formula	space group	system	experiment	functional	remark	mean atomic volume [Å³/atom]
rhombohedral Al1 Ga1 In3 Sb5	R3m	-	-	DFT (PBEsol)	-	32.3
orthorhombic chromium disilicide	Fddd	under biaxial strain of +3% in the (001) plane	unstrained CrSi2 (P6422): volume 12.02 Å³/atom (diffraction)	rev-vdW-DF2	-	12.3
monoclinic Ga3 Ge1 Mg6 Si2	C2	under biaxial strain of -1.6% in the (001) plane	-	PET-OMAD-S (machine-learned potential)	-	18.8
rhombohedral sodium iodate	R3c	-	NaIO3 (Pna21): volume 14.94 Å³/atom (diffraction)	DFT-LDA	-	14.2
tetragonal Ca4 O5 Zn1	I4	-	-	rigid-ion Morse (force field)	-	12.8
L12 Fe3Pt	Pm-3m	-	volume 14.49 Å³/atom (diffraction)	DFT-LDA	doubtful	11.0
Co2HfGa	P4/mmm	+3% biaxial strain in the (001) plane	-	HSE06 hybrid DFT	-	13.7
tetragonal Ge3 Sn1	P-4m2	under biaxial strain of -0.5% in the (001) plane	-	DFT (PBEsol)	-	25.5
hexagonal Mo1 Se4 W1	P-6m2	-	-	HSE06+D3(BJ)	-	18.9
tetragonal Au1 Nb1 Ti1	P4/nmm	under 16 GPa	-	r2SCAN meta-GGA	-	15.8
orthorhombic S1 Se1 Te4 Zn6	I222	-	-	PET-OMAD-S (machine-learned potential)	-	23.0
tetragonal Mg6 O7 Zn1	I4/mmm	under biaxial strain of +0.8% in the (110) plane	-	PET-OMAD-S (machine-learned potential)	-	9.5
orthorhombic Ni5 Ta1	Cmmm	-	-	r2SCAN+rVV10	-	11.4
rhombohedral Al4 Co1 Pt2	R-3m	under biaxial strain of -1.2% in the (0001) plane	-	AM05	-	14.3
In2AsPSe6Te2	P1	-	-	DFT (PBEsol)	-	29.2
monoclinic O2 Sc1 Sn1	C2/m	-	-	DFT (PBEsol)	-	14.7